Calculated properties

At the GGA-PBEsol level, the (110) facet of full-Heusler NbFe2Al (8.4 Å film) (remark: doubtful) shows a work function of 4.55 eV.

According to r2SCAN meta-GGA, the (100) facet of ε-Cu3Sn in No. 59 (4.3 Å film) has a work function of 4.60 eV.

At the r2SCAN meta-GGA level, monoclinic Ga4ScAlN6 in No. 8 shows a lattice constant a of 11.78 Å, a lattice constant b of 3.221 Å and a lattice constant c of 7.632 Å.

In the lab, LiTaO3 (R3c) shows a volume of 10.57 Å³/atom (293 K, diffraction). According to r2SCAN meta-GGA, LiTaO3 in R-3c has a volume of 10.6 Å³ per atom.

At the GGA-PBE level, B1 YBi shows a bulk modulus of 54 GPa.

Experimentally, Ag (Fm-3m) has a work function of 4.74 eV. According to MS2, the (0001) surface of hcp Ag in P63/mmc (11.8 Å film) has a work function of 4.51 eV.

At the GGA-PBEsol level, Fe3Co2Ni in P4/mmm shows a density of states within about 0.4 eV of the Fermi level of 0.968 states/eV per atom, a spin polarisation near the Fermi level of -66.39 % and a largest spin moment on one atom of 2.728 μB.

According to GGA-PBEsol, orthorhombic ordered Sn0.5Ge0.5O2 in No. 65 has a lattice constant a of 6.456 Å, a lattice constant b of 6.560 Å and a lattice constant c of 3.054 Å.

At the DFT-LDA level, the (110) facet of L21-TiNi2Al (4.2 Å film) (remark: doubtful: it includes the strain energy of another functional's geometry) shows a surface energy of 2.15 J/m².

At the PBE+D3(BJ) level, trigonal PbGeCl6 in No. 149 shows a computed band gap of 2.07 eV.

According to r2SCAN+D3(BJ)-ATM, P substituting for O in TiO2 in P3121 (1 in 18) (remark: doubtful: it includes the strain energy of another functional's geometry) has a substitution energy of 5.69 eV.

Measurements on AlSb (zincblende, F-43m) find a work function of 4.86 eV. At the rev-vdW-DF2 level, the (100) facet of tetragonal AlSb in No. 119 (10.9 Å film) shows a work function of 4.41 eV.